DFT results

Within vdW-DF-cx, a wurtzite AlP(10-10) slab (film thickness 6.7 Å) is found to have a computed smallest direct gap of 2.114 eV. When bulk AlP (F-43m) is measured, the smallest direct gap is 3.6 eV (298 K, at zone centre). a rhombohedral Sb(11-20) slab (film thickness 19.5 Å) was studied in PBEsol, where its surface energy equals 0.49 J/m². alpha-CsPbI3 was studied in GLLB-SC, where its mean electron effective mass equals 0.20 electron masses. A neutral Ga-on-Al antisite defect in monoclinic GaAlS3 in C2/m (30-atom simulation cell, with respect to the elemental phases) was studied in PBEsol+D3 (remark: doubtful: it includes the strain energy of another functional's geometry), where its formation energy equals 1.24 eV. orthorhombic ZrTe5 in Cmcm was studied in rev-vdW-DF2, where its formation energy equals -0.48 eV per atom. Within LDA, a neutral W-on-Mo antisite in a sheet of WMo2S6 (36-atom cell, from the pure elements) (remark: doubtful: it includes the strain energy of another functional's geometry) is found to have a formation energy of 0.26 eV. Within HSE06+D4, a rhombohedral Ga2In3As5(11-20) slab in R3m (film thickness 4.2 Å) is found to have a computed smallest direct gap of 2.414 eV. tetragonal VNbO4 in P-42_1m was studied in PBE, where its density of states within about 0.4 eV of the Fermi level equals 0.376 states/eV per atom, its spin polarisation near the Fermi level equals 87.94 % and its largest spin moment on one atom equals 1.679 μB. orthorhombic NiGe was studied in PBEsol, where its lattice constant a equals 5.316 Å, its lattice constant b equals 3.440 Å and its lattice constant c equals 5.734 Å. In the lab, it shows a = 5.4, b = 3.45, c = 5.85 Å (powder, X-ray diffraction, on the paper's own axes). monoclinic MnFeCoPd3Ni6 in Pm was studied in optB88-vdW, where its density of states within about 0.4 eV of the Fermi level equals 1.073 states/eV per atom, its spin polarisation near the Fermi level equals -53.14 % and its largest spin moment on one atom equals 3.491 μB. orthorhombic Ni2GeSi in Pmn2_1 was studied in PBE, where its density of states within about 0.2 eV of the Fermi level equals 0.310 states/eV per atom. Within SevenNet-l3i5 (machine-learned potential), M'-type YTaO4 is found to have a volume of 12.7 Å³ per atom. Experiment gives YTaO4 (P2/c) a volume of 12.22 Å³/atom (diffraction).